First-principles data

formula, symmetry, case, functional, result, observed
AsIn₂P, R3m, "Pb_In defect (next to 3 As and 1 P), under +3% of biaxial strain in the (0001) plane ({111} on the underlying cubic axes), 1 in 14", DFT (PBE), theoretical energy gap between occupied and unoccupied states 0.000 eV, -
In4NSb3, Amm2, "Si substituting for Sb (site 2 of 2), 8.33% Si", DFT-LDA, lattice constant a 4.219 Å; unit-cell edge length b 8.603 Å; c-axis length 12.12 Å; mean distance between the dopant and its 4 nearest neighbours 2.562 Å; atomic volume change ΔΩ/Ω_0 -1.772 %, -
O₅Ta₂, Pbam, -, mBJ, theoretical widest DOS gap near the Fermi level E_F 4.301 eV; theoretical energy gap between occupied and unoccupied states 4.301 eV, "O5Ta2 (Amm2): band gap = 4.0 eV (powder, diffuse reflectance)"
Al₂CoCu, P4/mmm, "(110) facet, 10.2 Å film", r2SCAN meta-GGA, density of states N(E) averaged over approximately E_F ± 0.2 eV 0.330 states/eV per atom; largest on-site spin moment 1.188 μ_B, -
CSi₃, R3m, "(112̄0) facet, 6.8 Å film", Tersoff (force field), E_surf 1.24 J/m2, -
Ga₂SeTe, P6₃mc, "neutral V_Se defect, 32-atom cell, from the pure elements", rev-vdW-DF2, defect formation enthalpy ΔH_f 2.91 eV, -
wurtzite AlP, P6₃mc, "(112̄0) facet, 5.8 Å film", SevenNet-0 (machine-learned potential), E_surf 0.78 J/m2, -
CoFe₂Mn₃Pt₂, C2/m, -, DFT (PBE), average bond length from Mn to its 12 closest atoms 2.678 Å, -